## LaCuS2 (P3m1), at 2 GPa
PBEsol results
εs: 15

## Be2Zn3SSe4 (R3m)
r2SCAN results
CBM effective mass: 0.20 m₀

## YSeO3F (P2_1/m), uniaxial strain ∥ [100]: +0.75%
r²SCAN+D3(BJ)-ATM results
εs: 8

## Pt2AgZn (Pmm2)
r2SCAN results
atomic volume: 15 Å³/atom

## Al2Ga3N3O3 (Pmm2)
MS0 results
remark: doubtful
mh* (harmonic average over directions): 2.331 m₀

## Bi2Se5 (Fdd2)
r2SCAN results
atomic volume: 36 Å³/atom

## LaInS2 (R3m)
PBEsol results
elastic stiffness c13: 28.20 GPa
elastic stiffness c33: 43.99 GPa
elastic stiffness c44: 15.56 GPa
polycrystalline Poisson's ratio ν (Hill average): 0.327
polycrystalline longitudinal sound velocity: 3.514 km s⁻¹
polycrystalline transverse sound velocity: 1.784 km s⁻¹

## CsRbSbF5 (Amm2), (100) in-plane biaxial strain of +0.8%
PET-MAD-S 1.6+D3(BJ) (machine-learned potential) results
atomic volume: 20 Å³/atom

## Hf2TaCN2 (I4mm)
vdW-DF-cx results
atomic volume: 11 Å³/atom

## LiBaTlSb2 (I-4m2)
PBEsol results
atomic volume: 30 Å³/atom

## Co2Al3 (P-3m1)
HISS results
bulk modulus B: 165 GPa

## Nb (Im-3m), uniaxial strain ∥ [001]: -1.5%
MEAM (force field) results
total energy per atom referenced to zero strain: 1.847 meV per atom
tension-positive uniaxial stress: -2.177 GPa

## Ni5ZnAl2 (Cmmm)
PBEsol results
Debye temperature from elastic constants: 521.1 K

## SrO2 (Cmcm), +1.5% uniaxial strain along [001]
evGW@r²SCAN results
computed direct gap Eg,dir: 6.813 eV

## ScIn2AlN4 (R3m), (0001) in-plane biaxial strain of +2%
PET-MAD-S 1.6+D3(BJ) (machine-learned potential) results
atomic volume: 11 Å³/atom

## Nb4Rh4Sn3Sb (P-43m), (111) in-plane biaxial strain of -0.5%
TM results
density of states N(E) averaged over approximately EF ± 0.4 eV: 0.870 states/eV per atom

## Cd2Si (Fm-3m)
r²SCAN+D3(BJ) results
density of states N(E) averaged over approximately EF ± 0.2 eV: 0.186 states/eV per atom
mean Fermi velocity ⟨vF⟩: 9.253 10⁵ m/s

## Li2MgCdN2 (R3m)
WC results
computed direct gap Eg,dir: 0.425 eV

## Li2O (Fm-3m), -4.5% biaxial strain in the (110) plane
rigid-ion Morse (force field) results
total energy per atom referenced to zero strain: 24.68 meV per atom
⟨σ∥⟩ (tension positive): -11.10 GPa

## CoAlSi (P2_1/m), at 9 GPa
r2SCAN results
remark: without LO-TO splitting
highest optical phonon frequency at Γ: 498 1/cm

## BaIn5 (P6/mmm)
PBEsol results
lowest ω_opt(Γ) (< 0 if imaginary): 37.92 1/cm
300 K lattice-scattering resistivity in the basal plane: 28.10 μΩ·cm
phonon-limited electrical resistivity ρc at room temperature: 103.3 μΩ·cm
electron-phonon coupling parameter: 0.957
electronic MFP λe (T = 300 K): 4.331 nm

## RuCu3Al4 (Cmmm)
MACE-MPA-0 (machine-learned potential) results
lowest ω_opt(Γ) (< 0 if imaginary): 100.5 1/cm

## CaGe2O5 (P-1), (100) in-plane biaxial strain of +1%
HSE06 results
remark: without LO-TO splitting
highest optical phonon frequency at Γ: 870 1/cm

## Rb2AlF6 (P-3m1)
WC results
elastic stiffness c33: 30.83 GPa
elastic stiffness c44: 9.92 GPa
polycrystalline Poisson's ratio ν (Hill average): 0.318
polycrystalline longitudinal sound velocity: 3.331 km s⁻¹
polycrystalline transverse sound velocity: 1.721 km s⁻¹
Debye temperature from elastic constants: 231.8 K

## In2Al5As5Bi2 (R3m)
PET-MAD-S 1.6 (machine-learned potential) results
VRH shear modulus G: 28.20 GPa
Hill-averaged Young's modulus: 72.60 GPa
elastic stiffness c11: 100.2 GPa
elastic stiffness c12: 37.25 GPa
elastic stiffness c13: 30.32 GPa
elastic stiffness c33: 115.4 GPa

## Sc4Se3STe2 (C2)
EV93 results
remark: doubtful
average electronic part of the relative permittivity: 9.963
mean long-wavelength refractive index: 3.156

## chalcopyrite AuInTe2
PET-MAD-S 1.6+D3(BJ) (machine-learned potential) results
enthalpy of formation: -0.3 eV/atom

## CsLiMnTe2 (I-4m2), (001) in-plane biaxial strain of -0.8%
HSEsol results
remark: not the ground state
maximum site-projected spin moment: 4.611 Bohr magnetons
total energy per atom referenced to zero strain: 0.577 meV per atom
⟨σ∥⟩ (tension positive): -0.366 GPa

## rock-salt SrO (Fm-3m), (001) in-plane biaxial strain of +0.8%
LDA results
atomic volume: 16 Å³/atom
experiment: unstrained SrO (Fm-3m): volume 17.18 Å³/atom (diffraction)

## Si (Ia-3), +1.5% biaxial strain in the (110) plane
r2SCAN results
crystallographic density Dx: 2.486 g/cc
average nearest-neighbor distance ⟨dNN⟩: 2.323 Å
shortest Si nearest-neighbour distance: 2.321 Å
maximum first-shell bond length around silicon: 2.422 Å
ε⊥ (normal to the (110) plane): -0.619 %
experiment: Si (Si-III (gamma), cubic, Ia-3): density 2.559 g/cm³ (metastable, after pressure release)

## Ba5SSe4 (Immm), +1.6% uniaxial strain along [010]
LDA results
total energy per atom referenced to zero strain: 2.797 meV per atom
tension-positive uniaxial stress: 1.621 GPa

## MgHgTe2 (P-4m2), (001) in-plane biaxial strain of +1%
PET-OMat-S+D3(BJ) (machine-learned potential) results
remark: without LO-TO splitting
highest optical phonon frequency at Γ: 252 1/cm